Computed values

Task: estimate the hybrid DFT (HSE06) result for alpha-NiS [No. 194].
Answer: effective isotropic shear modulus μ 52.5 GPa, E_iso 136 GPa, isotropic Poisson's ratio 0.291, elastic modulus C11 187 GPa, elastic modulus C12 75.8 GPa and elastic modulus C13 65.8 GPa

Task: estimate the r²SCANh result for zinc blende CuCl.
Answer: effective isotropic shear modulus μ 9.31 GPa, E_iso 26.4 GPa, isotropic Poisson's ratio 0.419, elastic modulus C11 61.8 GPa, elastic modulus C12 51.0 GPa and elastic modulus C13 51.0 GPa
As measured, it has a shear modulus of 8.9 GPa, a Young's modulus of 24.8 GPa, a Poisson's ratio of 0.396 (zincblende, Hill average from single-crystal stiffnesses, ultrasonic pulse), a C11 of 45.4 GPa (sphalerite) and a C12 of 36.3 GPa (single crystal, 300 K).

Task: estimate the DFT-PBE result for CeSn3 [No. 221].
Answer: effective isotropic shear modulus μ 32.4 GPa, E_iso 82.2 GPa, isotropic Poisson's ratio 0.269, elastic modulus C11 88.5 GPa, elastic modulus C12 44.8 GPa and elastic modulus C13 44.8 GPa
When it is measured, the Young's modulus is 69 GPa (nanoindentation) and the C11 is 81 GPa.

Q: What does r²SCAN0 give for calcite CaCO3 [R-3c]?
A: The effective isotropic shear modulus μ is 35.3 GPa, the E_iso is 93.0 GPa, the isotropic Poisson's ratio is 0.319, the elastic modulus C11 is 166 GPa, the elastic modulus C12 is 67.1 GPa and the elastic modulus C13 is 62.1 GPa.
In experiments on CaCO3 (R-3c), the shear modulus is 32 GPa (295 K, Voigt-Reuss-Hill average of measured elastic constants), the Young's modulus is 84 GPa (calcite, polycrystal, quasi-isotropic average), the Poisson's ratio is 0.31 (calcite), the C11 is 137.4 GPa (calcite, single crystal, 298 K), the C12 is 57.1 GPa (calcite, single crystal, 298 K) and the C13 is 53.5 GPa (Brillouin spectroscopy).

Q: What does hybrid DFT (HSE06) give for RuB2-type OsB2?
A: The effective isotropic shear modulus μ is 187 GPa, the E_iso is 473 GPa, the isotropic Poisson's ratio is 0.267, the elastic modulus C11 is 609 GPa, the elastic modulus C12 is 185 GPa and the elastic modulus C13 is 131 GPa.
In the lab, OsB2 (Pmmn) shows a Young's modulus of 410 GPa.

Task: estimate the rev-vdW-DF2 result for YAP (YAlO3).
Answer: effective isotropic shear modulus μ 120 GPa, E_iso 299 GPa, isotropic Poisson's ratio 0.248, elastic modulus C11 302 GPa, elastic modulus C12 128 GPa and elastic modulus C13 120 GPa

Task: estimate the DFT-PBEsol result for α-B6O.
Answer: effective isotropic shear modulus μ 207 GPa, E_iso 479 GPa, isotropic Poisson's ratio 0.158, elastic modulus C11 593 GPa, elastic modulus C12 133 GPa and elastic modulus C13 53.8 GPa
In experiments on it, the shear modulus is 203 GPa (ceramic, 298 K, with <1% boron, extrapolated to zero porosity) and the Young's modulus is 459 GPa (ceramic, 298 K, with <1% B2O3, extrapolated to zero porosity).

Task: estimate the vdW-DF2 result for Ta4AlC3 MAX phase.
Answer: effective isotropic shear modulus μ 123 GPa, E_iso 310 GPa, isotropic Poisson's ratio 0.257, elastic modulus C11 400 GPa, elastic modulus C12 121 GPa and elastic modulus C13 126 GPa
As measured, it has a shear modulus of 132 GPa, a Young's modulus of 324 GPa (β, 413 MAX phase) and a Poisson's ratio of 0.23 (β).

Q: What does r²SCAN+D4 give for half-Heusler HfCoSb [F-43m]?
A: The effective isotropic shear modulus μ is 93.2 GPa, the E_iso is 233 GPa, the isotropic Poisson's ratio is 0.251, the elastic modulus C11 is 307 GPa, the elastic modulus C12 is 80.5 GPa and the elastic modulus C13 is 80.5 GPa.
When HfCoSb (F-43m) is measured, the Young's modulus is 192 GPa (sound velocities).